DFT results

We ran DFT (r2SCAN) on PtCa2O4 (space group Cmmm, No. 65) and found that its formation enthalpy is -2.21 eV/atom.

We ran DFT (r2SCAN) on CsAgO2 (space group Cmcm) and found that its formation enthalpy is -0.77 eV/atom.

We ran DFT (PBEsol) on Nb2O5 (space group C2, No. 5) and found that its formation enthalpy is -2.70 eV/atom. When Nb2O5 (phase not stated) is measured, the formation enthalpy is -454 kcal/mol (298 K).

When ZnHgSiTe4 (space group I-4, No. 82) is calculated with r2SCAN+rVV10, the minimum optical phonon frequency at q = 0 is 41 1/cm and the maximum phonon frequency ω_max at Γ (with NAC) is 382 1/cm.

We ran r2SCAN+rVV10, for the best-conducting or the mean polarisation on Al6Li5H4 (space group P-3m1, No. 164) (wavelength: 633, thickness: 10) and found that its lowest plasmon resonance energy (max-conductivity or avg. polarization) is 15.23 eV.

When Sn2La3Ge3 (space group Cmcm, No. 63) is calculated with r2SCAN+rVV10 (remark: the magnetic order is undecided), the maximum atomic magnetic moment μ_max is 0.18 μ_B, the magnetisation μ_0M is 0.03 T, the abs((N_↑ − N_↓)/(N_↑ + N_↓)) at E_F is 7 % and the FM stabilisation energy against the most favourable competing order is 0.0 meV per magnetic atom.

We ran r2SCAN, of the electrons alone, at long wavelengths on HfCs2O3 (space group Cmcm, No. 63) and found that its n_max − n_min is 0.021 and its index of refraction is 1.701.

When sulvanite VCu3S4 (space group P-43m, No. 215) is calculated with r2SCAN, of the electrons alone, the index of refraction is 2.613 and the n_max − n_min is 0.000.

We ran r2SCAN, from the Fermi surface on Ni4Ba3P4H2 (space group I4/mmm, No. 139) and found that its ⟨ω_p⟩ is 4.00 eV.

When In2BaO4 (space group Fd-3m, No. 227) is calculated with DFT (r2SCAN), the calculated energy gap is 2.14 eV. Measurements on In2BaO4 (monoclinic, P21/c) find a band gap of 2.8 eV (powder, diffuse reflectance).

We ran DFT (r2SCAN) on BiY2O2 (space group I4/mmm, No. 139) and found that its minimum plasma frequency over polarization directions is 0.27 eV, its flat-surface absorptance averaged over the solar spectrum is 46 %, its Q_LSP (−ε′/ε″) at 633 nm is 0.00, its reflectivity at 633 nm is 65 %, its daylight transmittance at a film thickness of 10 nm is 95 % and its reflectance contrast between polarisations at 633 nm is 64 points.

We ran hybrid DFT (HSE06) on SnKF3 (space group P-1, No. 2) and found that its calculated minimum direct energy gap is 4.37 eV.

When BeSiS (space group Pnma, No. 62) is calculated with hybrid DFT (HSE06), the calculated minimum direct energy gap is 1.81 eV.

When Ga2GeI2 (space group P3m1, No. 156) is calculated with r2SCAN+rVV10, the calculated energy gap is 0.00 eV.

When BiRb2SbTe4 (space group P2/m, No. 10) (start: r²SCAN) is calculated with GW (G₀W₀@r2SCAN), the calculated energy gap is 1.42 eV.

We ran r2SCAN+rVV10 on Cs2NbO2N (space group Pnma) and found that its volume per atom is 24.0 Å³/atom.